Co2Ni2Al3 (R-3m, rhombohedral), (0001) in-plane biaxial strain of -1.2% by DFT (PBE) => density of states within about 0.2 eV of the Fermi level 1.090 states/eV per atom, spin polarisation near the Fermi level -45.13 %, largest spin moment on one atom 1.098 μB
MoVAs3 (C2/m) by DFT (PBE) => volume 17.0 Å³ per atom
In6P5As (P3m1, trigonal) by DFT (PBE) => volume 26.9 Å³ per atom
CuBiS2 (P3m1, trigonal), under 2 GPa pressure by DFT (PBEsol) => volume 21.8 Å³ per atom [experiment: CuBiS2 (Pnma) at ambient pressure: volume 21.85 Å³/atom (diffraction)]
TlAlTi2S6 (Pmm2, orthorhombic) by PBE0 => calculated smallest direct gap 2.696 eV
InGa2Sb3 (I-4m2, tetragonal) by DFT (PBEsol) (remark: without LO-TO splitting) => top optical phonon 208 cm⁻¹
Li4CaCdGe2 (R-3m, rhombohedral) by DFT (PBE) => lattice constant a 4.632 Å, lattice constant c 23.33 Å, density 3.740 g/cm³, mean distance to the nearest neighbour 2.739 Å
MgZnO2 (Pmn21), +0.8% biaxial strain in the (001) plane by DFT (PBE) => calculated band gap 1.80 eV [experiment: Mg0.5Zn0.5O (alloy): band gap 4.5 eV (film)]
hexagonal lanthanum oxide (P-3m1, trigonal), (0001) in-plane biaxial strain of +3% by HSE06@PBE => calculated band gap 5.36 eV [experiment: unstrained La2O3 (P-3m1): band gap 6.0 eV]
LiMg2Zn (Fm-3m), on the lattice of LiMg2Hg by DFT (PBE) => elastic constant C44 38.41 GPa, Poisson's ratio (Hill average) 0.173, longitudinal speed of sound in a polycrystal 4.898 km/s, transverse speed of sound in a polycrystal 3.081 km/s, elastic Debye temperature 374.5 K
Y2PCl3 (P4/mmm), +0.75% biaxial strain in the (100) plane by DFT (PBEsol) (remark: doubtful) => density of states within about 0.2 eV of the Fermi level 0.239 states/eV per atom
TaVN2 (P3m1), at 1.5 GPa by DFT (PBEsol) => density of states within about 0.2 eV of the Fermi level 0.408 states/eV per atom, mean Fermi velocity 2.640 10⁵ m/s
PbFCl (F-43m, cubic) by GW (G0W0 from PBEsol) => calculated smallest direct gap 5.757 eV [experiment: PbFCl (P4/nmm): band gap 5.2 eV (single crystal, reflection spectroscopy)]
Ba4Bi3 (I-43d, cubic), (111) in-plane biaxial strain of +0.75% by DFT (PBEsol) => volume 41.5 Å³ per atom [experiment: unstrained Ba4Bi3 (I-43d): volume 41.94 Å³/atom (diffraction)]
NaLiSe2 (P3m1), P3m1 order with 25% unlike pairs by PET-OMat-S (machine-learned potential) => energy relative to the P3m1 order with 50% unlike pairs 1.534 meV/atom
PbCr4O9 (P2/c, monoclinic) by r2SCAN meta-GGA => largest spin moment on one atom 2.850 μB